First-principles data

Experimentally, unstrained AgInO2 (3-layer polytype, R-3m) has a highest zone-centre phonon of 614 cm⁻¹ (powder, Raman). With WC, we obtain for delafossite AgInO2 (space group R-3m) (-3% uniaxial strain along [11-20]) (remark: without LO-TO splitting) a highest-frequency Γ mode without LO–TO splitting of 603 1/cm.
With rVV10, we obtain for Br1 Ga1 Se1 (space group P2₁/m) (using the GaSeCl cell parameters) (remark: without LO-TO splitting) a highest-frequency Γ mode without LO–TO splitting of 313 1/cm.